DFT results

Task: estimate the HSEsol result for Cu(Pd) (site 3 of 7) in orthorhombic Fe-Pd compound Fe3Pd13 (space group Amm2) (1 out of 26).
Answer: density of states within about 0.4 eV of the Fermi level 0.426 states/eV per atom, spin polarisation near the Fermi level -47.70 % and largest spin moment on one atom 3.818 μB

Q: What does HSE06 give for V(Y) (q = 0) in tetragonal Y2NiAl4Si2 (yttrium nickel aluminum silicide) (space group I4/mmm) (simulation box of 36 atoms)?
A: The density of states within about 0.4 eV of the Fermi level is 0.262 states/eV per atom.

Q: What does HSE06 give for tetragonal Y-Pd-Ga-Sn compound Y2Pd4GaSn3 (space group P-4m2)?
A: The density of states within about 0.4 eV of the Fermi level is 0.408 states/eV per atom.

Task: estimate the PBEsol result for tetragonal Sc-Cd-Ga compound Sc8CdGa23 (space group P4/mmm).
Answer: density of states within about 0.4 eV of the Fermi level 0.343 states/eV per atom

Experiment gives MnRu2Sb (Fm-3m) an ordered moment of 4.4 μB (for Mn, neutron diffraction).
Task: estimate the PBEsol result for Heusler MnRu2Sb.
Answer: density of states within about 0.4 eV of the Fermi level 0.563 states/eV per atom, spin polarisation near the Fermi level 90.35 % and largest spin moment on one atom 3.495 μB

Task: estimate the HSE06 result for Tl(In) in tetragonal Zr-In-Sn compound Zr2InSn (space group P4/mmm) (1 out of 8).
Answer: density of states within about 0.4 eV of the Fermi level 0.420 states/eV per atom

Q: What does LDA give for Al(Pt) (next to 1 Au, 10 Pt and 1 Sn) in monoclinic Pt-Au-Sn compound Pt4AuSn (space group P2_1/m) (1 out of 16)?
A: The density of states within about 0.4 eV of the Fermi level is 0.477 states/eV per atom.

Q: What does r²SCAN give for V(Cu) (q = 0) (site 4 of 4) in tetragonal Cu-Zn-Ga compound Cu9ZnGa2 (space group P4/mmm) (simulation box of 48 atoms)?
A: The density of states within about 0.4 eV of the Fermi level is 0.279 states/eV per atom.